Computed values

[PBE+D3(BJ)] Sn₂S₂SeTe (space group #156), Ga_Sn defect (next to 3 S and 3 Te), ε_biaxial = +1%, strain plane (0001) in the ordered-cell basis, Ga doping level 12.5%: lattice constant a = 3.838 Å, lattice constant c = 12.18 Å, mean distance from the doped site to its 6 nearest neighbours = 2.832 Å, change in volume per atom = 2.364 %
[DFT-PBEsol] InGaAl4N6 (space group P3m1), O substituting for N (site 4 of 6), 1 in 18: lattice constant a = 3.185 Å, lattice constant c = 15.65 Å, mean distance from the doped site to its 4 nearest neighbours = 2.015 Å, change in volume per atom = 0.505 %
[DFT-PBEsol] orthorhombic V₂O₅ (space group #59): lattice constant a = 3.535 Å, lattice constant b = 11.53 Å, lattice constant c = 4.296 Å, density = 3.448 g/cm³, mean distance to the nearest neighbour = 1.688 Å, shortest distance between two atoms = 1.579 Å; vs experimental value: a = 11.493, b = 3.562, c = 4.369 Å (powder X-ray diffraction, on the paper's own axes), density = 3.357 g/cm³ (rhombic, 291 K)
[PBE+D3(BJ)] Hf₂SSeTe₂ (space group #156), Nb_Hf defect (site 2 of 4), on 1 of 12 sublattice sites: lattice constant a = 3.739 Å, lattice constant c = 25.19 Å, mean distance from the doped site to its 6 nearest neighbours = 2.819 Å, change in volume per atom = -1.171 %
[DFT-PBEsol] indium scandium selenide InScSe₃ (space group #194): lattice constant a = 4.307 Å, lattice constant c = 16.25 Å
[DFT-PBEsol] MoGe2 (space group Pnma), Sb substituting for Ge (10-fold site), 12.5% Sb: lattice constant a = 6.484 Å, lattice constant b = 3.461 Å, lattice constant c = 8.575 Å, mean distance from the doped site to its 10 nearest neighbours = 2.883 Å, change in volume per atom = 3.626 %
[DFT-PBEsol] manganese telluride MnTe₂ (space group #205), As_Te defect, on 1 of 16 sublattice sites (remark: not the ground state): lattice constant a = 6.419 Å, mean distance from the doped site to its 4 nearest neighbours = 2.604 Å, change in volume per atom = 6.259 %
[DFT-PBE] sodium chromium nitride NaCrN₂ (space group #122): lattice constant a = 5.119 Å, lattice constant c = 8.258 Å
[DFT-r2SCAN] Hf₂N₂O (space group #139): lattice constant a = 3.981 Å, lattice constant c = 10.82 Å, density = 7.767 g/cm³, mean distance to the nearest neighbour = 2.016 Å, shortest distance between two atoms = 1.937 Å
[DFT-PBE] hexagonal CdTe: lattice constant a = 4.658 Å, lattice constant c = 7.640 Å, density = 5.552 g/cm³, mean distance to the nearest neighbour = 2.855 Å, shortest distance between two atoms = 2.855 Å; vs experimental value: a = 4.57, c = 7.47 Å (hexagonal), density = 5.9 g/cm³ (wurtzite, 300 K)
[PBE+D3(BJ)] zinc cadmium selenide ZnCd₃Se₄ (space group #121): lattice constant a = 6.397 Å, lattice constant c = 9.165 Å, density = 6.363 g/cm³, mean distance to the nearest neighbour = 2.621 Å, mean spacing of the layers = 4.582 Å
[PBE+D3(BJ)] rhombohedral Sb₂Te₃ (space group #166), Bi_Te defect (3-fold site), on 1 of 21 sublattice sites: lattice constant a = 4.267 Å, lattice constant c = 30.15 Å, mean distance from the doped site to its 3 nearest neighbours = 3.044 Å, change in volume per atom = -0.323 %
[DFT (LDA)] copper gallium aluminum oxide CuGaAl₄O₈ (space group #216), In_Al defect, on 1 of 8 sublattice sites: lattice constant a = 8.112 Å, mean distance from the doped site to its 6 nearest neighbours = 2.124 Å, change in volume per atom = 3.732 %
[DFT (LDA)] strontium tantalum niobium oxide SrTaNb₂O₆ (space group #38), N_O defect (next to 2 Nb), on 1 of 18 sublattice sites: lattice constant a = 2.906 Å, lattice constant b = 11.59 Å, lattice constant c = 7.288 Å, mean distance from the doped site to its 2 nearest neighbours = 1.951 Å, change in volume per atom = 0.296 %
[DFT-r2SCAN] silver bismuth oxide AgBiO₃ (space group #148): lattice constant a = 5.682 Å, lattice constant c = 15.79 Å, density = 8.233 g/cm³, mean distance to the nearest neighbour = 2.163 Å, mean distance from Ag to its 6 nearest neighbours = 2.480 Å; vs experimental value: a = 5.641, c = 16.118 Å (diffraction), density = 8.18 g/cm³ (ilmenite-type, 296 K, from unit cell, neutron powder diffraction)
[DFT-PBE] Ti7NbC4 (space group R3m): lattice constant a = 6.131 Å, lattice constant c = 14.96 Å